Formula	Symmetry	Case	Theory	Remark	Result	experiment
post-perovskite MgGeO3	Cmcm	-	HSE06 hybrid DFT	-	computed smallest direct band-gap energy E_g,dir 4.79 eV; computed fundamental gap including spin–orbit effects 4.77 eV	MgGeO3 (Pbca): optical gap 5.68 eV (polycrystal, 295 K, diffuse reflectance)
NdPd2Pt3	P6/mmm, hexagonal	-	r2SCAN meta-GGA	4f moments left out	magnetic moment 0.00 μ_B/atom	-
Na2CoP2O7	P-421m	-	r²SCAN+U	-	magnetic moment 0.00 μ_B/atom	-
BaBe(PO4)F	Cc, monoclinic	-	r2SCAN meta-GGA	-	V/N 12.4 A^3/atom	BaBe(PO4)F (P1): volume 12.49 Å³/atom (diffraction)
La2Al17	R-3m, rhombohedral	-	DFT (PBEsol)	-	magnetic moment 0.00 μ_B/atom	-
ScTi2Sn	Cmcm	-	r²SCAN+rVV10, for its lowest face	-	surface formation energy per unit area 1.02 J/m²; WF 3.32 eV	-
HfTiIr	Imma, orthorhombic	-	r2SCAN meta-GGA	-	compression modulus 193 GPa	-
Li2SiO3	Cmc2_1, orthorhombic	-	G0W0@r²SCAN	-	computed G0W0 band gap 8.98 eV	-
Sr2Pd2Sb(201) slab	C2/c, monoclinic	-	r²SCAN+rVV10	-	E_vac − E_F 2.95 eV	-
TaWN	P4/nmm, tetragonal	neutral vacant nitrogen site, N-rich	r2SCAN meta-GGA	-	formation energy E_f 3.25 eV	-
Ba24Sr7GeO32	R3m, rhombohedral	-	r2SCAN meta-GGA	-	magnetic moment 0.00 μ_B/atom	-
Fe9O10	P-1, triclinic	-	r²SCAN+U+rVV10	-	magnetic moment 0.00 μ_B/atom	-